Simulation summary

Q: What does PET-OMAD-S (machine-learned potential) give for NaCl-type yttrium(III) phosphide?
A: The Poisson's ratio (Voigt–Reuss–Hill average) is 0.245, the isotropic aggregate V$_P$ is 6.125 km/s, the shear sound speed (polycrystalline) is 3.561 km/s and the θ$_D$ from elastic constants is 419.9 K.

Q: What does PBEsol give for As$_2$In$_5$N$_2$P (space group R3m)?
A: The E$_f$ is 0.1 eV atom⁻¹.

Experiment gives AuC2Cs (P4/mmm) a highest zone-centre phonon of 1993 cm⁻¹ (powder, Raman).
Task: estimate the B3LYP+SOC result for AuC$_2$Cs (space group P4/mmm) (remark: without LO-TO splitting).
Answer: ω$_{max}$(Γ) 2053 1/cm

Task: estimate the PBEsol result for CaGa2O4 (space group Cmcm).
Answer: E$_f$ -2.3 eV atom⁻¹

Q: What does PBEsol give for Ba$_5$O$_{18}$PbSr$_2$Ta$_4$ (space group P$\bar{6}$)?
A: The hole effective mass (harmonic mean over directions) is 5.110 m_0 and the highest phonon frequency at q = 0 for the cell used in the calculation is 802.4 1/cm.

Q: What does SCAN give for NaCaBi (space group F-43m)?
A: The electron effective mass m* is 0.14 m_0.

Task: estimate the optB88-vdW result for Ag$_2$GaLa$_2$Si (space group P3m1).
Answer: density of states N(E) averaged over approximately E$_F$ ± 0.2 eV 0.698 states/eV per atom

Task: estimate the PET-OMAD-S (machine-learned potential) result for Si$_6$TiWZr (space group P2).
Answer: G$_{Hill}$ 109.7 GPa, Young's modulus E in the Hill approximation 266.6 GPa, Poisson's ratio (Voigt–Reuss–Hill average) 0.215, isotropic aggregate V$_P$ 6.920 km/s, shear sound speed (polycrystalline) 4.167 km/s and θ$_D$ from elastic constants 564.5 K

Q: What does r²SCAN give for Mo$_3$Ti$_5$ (space group Im$\bar{3}$m)?
A: The cell volume per atom is 16 A^3/atom.

Task: estimate the TM result for NiCu2Al (space group P4/mmm).
Answer: density of states N(E) averaged over approximately E$_F$ ± 0.2 eV 0.465 states/eV per atom and mean carrier speed at the Fermi energy 5.535 10⁵ m/s

Q: What does PET-MAD-S 1.6 (machine-learned potential) give for Ir$_5$PZr (space group P4/mmm)?
A: The bulk modulus K is 249 GPa.

Q: What does rev-vdW-DF2 give for L12 Ag$_3$Au (remark: doubtful)?
A: The density of states N(E) averaged over approximately E$_F$ ± 0.2 eV is 0.306 states/eV per atom and the mean carrier speed at the Fermi energy is 10.79 10⁵ m/s.

When LiInS2 (Pna21) is measured, the volume is 22.43 Å³/atom (diffraction).
Q: What does HSE06 give for LiInS2 (space group P3m1)?
A: The cell volume per atom is 20 A^3/atom.

Q: What does HSE06 give for Ti4Ta4SiGe3 (space group Amm2) (+2.4% biaxial strain in the (100) plane, other dimensions held)?
A: The density of states N(E) averaged over approximately E$_F$ ± 0.4 eV is 0.439 states/eV per atom, the energy relative to the unstrained structure is 24.72 meV/atom and the avg. in-plane stress (+ = tension) is 9.246 GPa.

Q: What does MACE-MPA-0 (machine-learned potential) give for Hf2N2Se (space group Immm)?
A: The cell volume per atom is 18 A^3/atom.

Q: What does optB88-vdW give for HfS$_2$Se$_2$Ti (space group P$\bar{3}$m1)?
A: The density of states N(E) averaged over approximately E$_F$ ± 0.4 eV is 0.334 states/eV per atom.